Measurements on Fe1 Sb2 Y6 (P-62m) find a volume of 26.85 Å³/atom (diffraction). At the DFT-LDA level, Fe1 Sb2 Y6 (space group P-62m) shows a volume per atom of 24.9 Å^3/atom. According to GGA-PBEsol, Al1 N2 Sc1 (space group R-3m) (remark: without LO-TO splitting) has a highest Γ-point phonon frequency of 681 cm-1. According to SevenNet-l3i5 (machine-learned potential), Cd7 Pt1 (space group Fm-3m) has a compression modulus of 76 GPa. According to HISS, La2MnIr3P4 (space group P-4m2) has a volume per atom of 16.4 Å^3/atom. According to PET-OMat-S (machine-learned potential), K1 Sc1 Te2 (space group R-3m) has a frequency of the lowest Γ-point optical mode (negative values denote imaginary frequencies) of 85.45 cm-1. According to DFT-LDA, CoCN2 (cobalt cyanamide) (space group P63/mmc) has a C33 of 636.2 GPa, a C44 of 63.36 GPa, a Poisson's ratio (Hill) of 0.335, a longitudinal wave speed cL in a polycrystal of 7.935 km s⁻¹, a vt (polycrystal) of 3.954 km s⁻¹ and a Debye characteristic temperature from elastic data of 652.1 K. At the r²SCAN level, Ba3 N1 (space group Cmme) shows an E_form of -0.31 eV per atom. According to MACE-MPA-0 (machine-learned potential), Cd3 Mn1 S2 Se2 (space group R-3m) has a polycrystalline shear modulus in the Voigt-Reuss-Hill approximation of 26.73 GPa, a Young's modulus (Voigt–Reuss–Hill average) of 70.75 GPa, a C11 of 104.2 GPa, a C12 of 48.20 GPa, a C13 of 48.64 GPa and a C33 of 101.4 GPa. According to r²SCAN, ε-molybdic oxide (shear strain of +1.5% between the [100] and [010] directions) has a median photon energy of the optical transitions of 5.872 eV. At the r²SCAN+D3(BJ) level, Cl5 H6 Se1 Sn2 Ta1 (space group Cmc21) shows a calculated minimum vertical band gap of 2.666 eV. According to PET-OMat-S (machine-learned potential), Pt2 Si4 Zr3 (space group C2/m) has a polycrystalline shear modulus in the Voigt-Reuss-Hill approximation of 66.25 GPa, a Young's modulus (Voigt–Reuss–Hill average) of 174.7 GPa, a Poisson's ratio (Hill) of 0.318, a longitudinal wave speed cL in a polycrystal of 5.410 km s⁻¹, a vt (polycrystal) of 2.793 km s⁻¹ and a Debye characteristic temperature from elastic data of 363.1 K. According to r²SCAN, Al2 B2 N1 P3 (space group P3m1) ([11-20] axis strained uniaxially by -0.5%) has an a of 3.313 Å, a lattice parameter c of 11.33 Å, a volumetric mass density of 2.821 g/cc, a mean NN distance of 1.946 Å, a shortest B nearest-neighbour distance of 1.590 Å and a longest B–neighbour distance in the first coordination sphere of 2.019 Å. According to r²SCAN+D3(BJ), Cl10 H6 Pb4 Si4 (space group P-1) has a volume per atom of 25.6 Å^3/atom. At the HSE level, Ba1 Cu3 O4 (space group Cmmm) ([001] axis strained uniaxially by +0.75%) (remark: doubtful) shows a calculated Eg of 2.64 eV. According to HSE, Ba1 Sn2 Te3 (space group P-3m1) (P-3m1-type order, 33% pairs of dissimilar atoms) has an a of 4.649 Å, a lattice parameter c of 11.52 Å, a volumetric mass density of 5.833 g/cc and a mean NN distance of 3.265 Å. At the HSE level, Hf1 Mo1 O8 Ti1 Zr1 (space group P222) ([010] axis strained uniaxially by +0.8%) shows a calculated Eg of 1.96 eV. According to r²SCAN, Ge3 O8 Sn1 (space group C2/m) ([100] axis strained uniaxially by +1%) has a hole effective mass (harmonic mean over directions) of 1.369 m_e, a strain energy per atom of 0.493 meV atom⁻¹ and a uniaxial stress (tension positive) of 1.811 GPa. At the SOGGA level, Co4 Ni5 (space group I4/mmm) (remark: doubtful: it includes the strain energy of another functional's geometry) shows an E_form of -0.01 eV per atom. At the r²SCAN level, Cl6 Cs1 Ta1 Tl1 (space group P3m1) ((0001) biaxial strain, ε = +3%) shows a density of electronic states g(E) within roughly 0.2 eV on either side of the Fermi level of 1.181 states/eV per atom, a strain energy per atom of 5.334 meV atom⁻¹ and an average in-plane stress (tensile positive) of 1.012 GPa. At the HSE level, Cu7 Sn1 (space group Fm-3m) (remark: doubtful: it includes the strain energy of another functional's geometry) shows an E_form of 0.00 eV per atom. According to r²SCAN, As1 Ga4 N1 P2 (space group Cm) ([001] axis strained uniaxially by -1.5%) has a strain energy per atom of 2.005 meV atom⁻¹ and a uniaxial stress (tension positive) of -2.347 GPa. At the GGA-PBEsol level, Au5In2Sn2 (space group P-3m1) (at 0.5 GPa) (remark: doubtful) shows a lattice parameter c of 11.82 Å. Experiment gives unstrained CdSe (P63mc) a volume of 28.05 Å³/atom (diffraction). At the HSE level, cubic cadmium(II) selenide (space group F-43m) ([111] axis strained uniaxially by +0.75%) shows a volume per atom of 29.1 Å^3/atom. At the HSE level, Cl6 Cr1 Cu1 Rb2 (space group P-3m1) (spiral magnetic structure, 120° turn angle) shows a highest spin moment of any atom of 2.738 μB and an energy relative to the ferromagnetically initialized state of 1.105 meV per Cr atom. According to r²SCAN+D3(BJ), SnTe2 (space group P63mc) (+3% uniaxial strain along [0001], other dimensions held) has a density of electronic states g(E) within roughly 0.2 eV on either side of the Fermi level of 0.359 states/eV per atom, a strain energy per atom of 1.764 meV atom⁻¹ and a uniaxial stress (tension positive) of 0.565 GPa. At the r²SCAN level, Ge1 Mg3 O7 Zn3 (space group R3m) (fixed Mg3CdZn3O7 cell) shows a hole effective mass (harmonic mean over directions) of 2.781 m_e. According to vdW-DF, Ga1 Mo4 Ni1 S8 (space group F-43m) (remark: doubtful: it includes the strain energy of another functional's geometry) has an E_form of -0.80 eV per atom. At the HSE06+D3 level, C16H11N3 (space group P-1) (at 1 GPa) shows a longest H–neighbour distance in the first coordination sphere of 1.083 Å and a relative change in volume ΔV/V0 of -7.229 %. At the LC-ωPBE level, ZnTiF6 (space group Fm-3m) (at 4 GPa) shows a calculated minimum vertical band gap of 12.25 eV. According to DFT-LDA, Ni7 W6 (space group R-3m) has a density of electronic states g(E) within roughly 0.4 eV on either side of the Fermi level of 1.078 states/eV per atom. In the lab, Fe3 Sn2 (R-3m) shows a net moment of 1.26 μB/atom (roughly, at 5 K, by magnetometry, on a single crystal). According to mBEEF, Fe3 Sn2 (space group R-3m) (at 6 GPa) has a net magnetization of 1.32 μB per atom. At the GGA-PBEsol level, As1 Ga3 Sb2 (space group Cm) shows a volume per atom of 21.3 Å^3/atom.